hexagonal cesium magnesium chloride; PBE; mean atomic volume: 30.1 Å^3/atom
tetragonal strontium aluminum tantalate (P4/mmm), +2% biaxial strain in the (001) plane; HSE06@PBE; calculated bandgap energy: 2.97 eV
wurtzite aluminum nitride, +1.5% biaxial strain in the (0001) plane; r²SCAN; E(ε) − E(0): 6.892 meV atom⁻¹; ⟨σ_∥⟩ (tension positive): 6.896 GPa
orthorhombic CuSbF4 (Cmmm); PW91; E_form: -1.85 eV atom⁻¹
Fe2RuPd2Ni3 (Pmm2), +1.5% biaxial strain in the (010) plane, other dimensions held; PBE; total magnetic moment per atom: 1.20 μB per atom
trigonal ordered GaSe0.75S0.25 (P3m1), +1% biaxial strain in the (0001) plane; PBE+D3(BJ); calculated direct gap E_g,dir: 0.691 eV
tetragonal Ba3ZnP2S (P4/mmm), at 1 GPa; PET-MAD-S 1.6 (machine-learned potential); mean atomic volume: 32.5 Å^3/atom
orthorhombic EuIn2IrSn2 (Cmcm); PBE+U; maximum site-projected spin moment: 6.740 μ_B
tetragonal ordered Hf0.25Zr0.75Se2 (P-4m2); PBE; electron band mass: 0.52 m0
monoclinic HfSi3O8 (C2); PBE; electron band mass: 0.61 m0
hexagonal CaGa2 (P6/mmm); PBEsol; mean atomic volume: 21.5 Å^3/atom
delta-TiCu (P4/mmm); PBEsol; unit-cell parameter a: 2.688 Å; unit-cell edge length c: 3.787 Å; density: 6.763 g/cm³; avg. NN distance r_NN: 2.683 Å; minimum first-shell distance around Ti: 2.683 Å; longest Ti bond length in the first coordination shell: 2.688 Å; vs measured: a = 3.14, c = 2.856 Å (diffraction); TiCu (amorphous): density 6.25 g/cm³
tetragonal ScSi2NbO8 (I-4m2); PBE; calculated direct gap E_g,dir: 3.041 eV
ZrTiSe4, sheet, +1.6% biaxial strain in its plane; LDA (remark: doubtful); workfunction: 5.57 eV
cubic Ba2ZrTiO6 (Fm-3m), +3% uniaxial strain along [001]; LDA; E(ε) − E(0): 9.670 meV atom⁻¹; uniaxial stress (+ tensile, − compressive): 7.782 GPa
monoclinic WTiSi2 (Pm); PBE (remark: doubtful: it includes the strain energy of another functional's geometry); E_form: -0.37 eV atom⁻¹
rhombohedral lithium iron phosphate (R-3), +4.5% biaxial strain in the (0001) plane; PET-OMat-S (machine-learned potential) (remark: not the ground state); E(ε) − E(0): 25.31 meV atom⁻¹; ⟨σ_∥⟩ (tension positive): 7.182 GPa
rhombohedral ordered Sc0.625Al0.375N (R-3m), at 4 GPa; r²SCAN; ΔV/V: -1.661 %
tetragonal Cd2HgS3 (I-4m2); PBE (remark: without LO-TO splitting); highest Γ-point phonon frequency: 289 1/cm
monoclinic Zn2TiSnO6 (C2/m); r²SCAN; calculated bandgap energy: 2.63 eV
orthorhombic MgY2NiCu (Cmmm); PET-OMat-S (machine-learned potential); E_form: -0.34 eV atom⁻¹
rhombohedral SrSnS3 (R3m), at 1.5 GPa; rev-vdW-DF2; mean atomic volume: 23.5 Å^3/atom
cubic AlCNi3 (Pm-3m); PBE; electronic density of states near the Fermi level (within about 0.2 eV): 0.433 states/eV per atom; isotropic shear modulus μ (Hill approximation): 76.60 GPa; isotropic Young's modulus in the Voigt–Reuss–Hill (VRH) scheme: 203.3 GPa; elastic modulus C44: 53.43 GPa; transverse acoustic velocity v_T in polycrystalline form: 3.393 km/s; Debye temperature (elastic): 513.2 K
hexagonal ordered Ta0.5Nb0.5C (P-6m2), +1.2% biaxial strain in the (11-20) plane; PBE; lattice strain perpendicular to the (11-20) planes: -0.734 %
hexagonal ordered InSe0.5S0.5 (P-6m2); PBE+D4; elastic modulus C13: 14.88 GPa; elastic modulus C33: 41.49 GPa; elastic modulus C44: 12.13 GPa
delta-titanium hydride (Fm-3m); PBEsol (remark: without LO-TO splitting); highest Γ-point phonon frequency: 1320 1/cm
orthorhombic ordered Hf0.25Zr0.75O2 (Amm2), at 10 GPa; PET-MAD-S 1.6 (machine-learned potential); mean atomic volume: 10.7 Å^3/atom
shandite Ni3Pb2S2, -2% biaxial strain in the (0001) plane; r²SCAN; lattice strain perpendicular to the (0001) planes: 2.135 %
ZrRuN2 (P-3m1); MACE-MPA-0 (machine-learned potential) (remark: doubtful: it relaxed to a cell whose proportions differ from the given one's by over 8%); mean atomic volume: 11.4 Å^3/atom
tetragonal perovskite potassium niobate, -2.25% uniaxial strain along [110]; r²SCAN+D3(BJ)-ATM; E(ε) − E(0): 5.487 meV atom⁻¹; uniaxial stress (+ tensile, − compressive): -6.030 GPa
monoclinic Co3PtSi8 (C2/m); PET-OMat-S (machine-learned potential); lowest q = 0 optical phonon frequency ν_opt (minus sign if imaginary): 85.90 1/cm
fcc lanthanum; WC; electronic density of states near the Fermi level (within about 0.2 eV): 1.823 states/eV per atom